When kagome FeSn(0001) (No. 191) is calculated with DFT (r2SCAN), the electron work function is 4.68 eV. When FeSn (hexagonal kagome (alternating Fe3Sn and Sn2 layers), P6/mmm) is measured, the work function is 4.1 eV (film, (0001) face, secondary electron cut-off photoemission).
When Y4PbS2(012) (No. 63) is calculated with r2SCAN+rVV10, the electron work function is 3.64 eV.
When the (010) surface of HfZr4O (C2/c) is calculated with DFT (r2SCAN), the electron work function is 3.70 eV.
We ran DFT (LDA) on Ir2Si(011) (No. 62) and found that its electron work function is 5.20 eV.
We ran r2SCAN+rVV10 on the (130) surface of Hf3ZnO (Cmcm) and found that its electron work function is 4.03 eV.
We ran r2SCAN+D4 on TaSe5(010) (No. 63) and found that its electron work function is 4.34 eV.
When U2Al(11-20) (No. 191) is calculated with DFT (r2SCAN), the electron work function is 3.86 eV.
When Pr2CuGa3(20-21) (No. 191) is calculated with DFT (r2SCAN), the electron work function is 3.69 eV.
We ran DFT (r2SCAN) on V-phase Ti4Ni4Si7(411) (no spin) and found that its electron work function is 4.72 eV.
We ran DFT (r2SCAN) on HfTa3N6(20-1) (No. 11) and found that its electron work function is 4.00 eV.
We ran DFT (r2SCAN) on V2Cu3Sb4(11-20) (No. 194) and found that its electron work function is 4.56 eV.
We ran r2SCAN+rVV10 on Nb2PdTe6(0001) (No. 162) and found that its electron work function is 4.69 eV.
When Zr3Ga3Al(131) (No. 63) is calculated with DFT (r2SCAN), the electron work function is 4.31 eV.
When W2FeB2(110) (No. 71) is calculated with DFT (r2SCAN), the electron work function is 4.61 eV.
We ran DFT (r2SCAN) on orthorhombic BaNi2P4(110) (no spin) and found that its electron work function is 2.61 eV.
We ran DFT (r2SCAN) on YbSi3(101) (No. 139) and found that its electron work function is 4.20 eV.
When Zr5NiSb3(11-20) (No. 193) (no spin) is calculated with DFT (r2SCAN), the electron work function is 4.04 eV.
We ran DFT (PBEsol) on Ta4Ni3(10-13) (No. 191) (no spin) and found that its electron work function is 4.24 eV.
When ScIrCu(031) (No. 74) is calculated with DFT (r2SCAN), the electron work function is 3.77 eV.
We ran DFT (r2SCAN) on the (105) surface of Rh5InGa4 (P4/mmm) and found that its electron work function is 4.85 eV.
We ran DFT (r2SCAN) on the (001) surface of Cu8AlSi2 (Immm) and found that its electron work function is 4.73 eV.
When Zr3CN2(10-12) (No. 164) is calculated with DFT (r2SCAN), the electron work function is 2.48 eV.
We ran DFT (PBEsol) on the (001) surface of CaScBi (I4/mmm) and found that its electron work function is 2.24 eV.
When Sc4Sb3Se(01-15) (No. 166) is calculated with DFT (r2SCAN), the electron work function is 3.89 eV.
When MgCu2(10-10) (No. 194) is calculated with DFT (r2SCAN), the electron work function is 3.79 eV.
We ran DFT (PBEsol) on the (001) surface of ZrCo2Si2 (I4/mmm) (no spin) and found that its electron work function is 3.48 eV.
When ScNiZn(011) (No. 63) (no spin) is calculated with DFT (r2SCAN), the electron work function is 3.61 eV.
When the (101) surface of Hf2Al (I4/mcm) is calculated with DFT (r2SCAN), the electron work function is 3.76 eV.
When Zr2Pt(111) (No. 140) is calculated with DFT (r2SCAN), the electron work function is 3.79 eV.
We ran DFT (r2SCAN) on the (310) surface of Nb5Ge3 (I4/mcm) and found that its electron work function is 4.03 eV.
We ran DFT (r2SCAN) on HfMoSi(210) (No. 62) and found that its electron work function is 4.42 eV.
We ran DFT (r2SCAN) on LaIr3Ga2(10-10) (No. 191) and found that its electron work function is 3.54 eV.